Computed values

1. Fe2SnTa in Fm-3m, No. 225: MS0 (remark: not the ground state) average DOS within approximately ±0.4 eV of the Fermi level 0.870 states/eV per atom, spin polarization near the Fermi level -18.65 %, maximum local spin moment 1.296 μ_B
2. ordered Mg0.25Zn0.75O in I4/mmm, No. 139, (100) slab, 10.6 Å thick film: r²SCAN+D4 theoretical energy gap 1.73 eV; vs experiment: Mg0.25Zn0.75O (alloy, P63mc): band gap = 3.83 eV (film, optical absorption)
3. Fe4MoPt in F-43m, No. 216, neutral vacant molybdenum site (Va_Mo), 24-site supercell, all Δμ = 0 relative to the elemental phases: rMS-RPBEl (remark: doubtful: it includes the strain energy of another functional's geometry) defect formation energy 2.92 eV
4. MgS2 in R-3m, No. 166, (11-20) slab, 9.8 Å thick film: r2SCAN VBM depth below vacuum 5.18 eV
5. AgIn7 in P-6m2, No. 187: PET-OMat-S (machine-learned potential) highest phonon frequency at q = 0 for the cell used in the calculation 107.8 cm⁻¹
6. AgSr2 in I4/mcm, No. 140, (101) slab, 7.9 Å thick film: r2SCAN surface energy 0.45 J m⁻²
7. Bi2Fe4SO8 in Pm, close pair: HSE06 (remark: not the ground state) theoretical largest spacing between adjacent energy levels near the Fermi level 1.774 eV, theoretical occupied-unoccupied gap 1.774 eV, total spin moment per cell 32 μ_B, maximum local spin moment 4.216 μ_B
8. cobalt digermanide (CoGe2) in I4/mcm, No. 140, (101) slab, 7.5 Å thick film: HSE06 (remark: doubtful: it includes the strain energy of another functional's geometry) surface energy 1.03 J m⁻²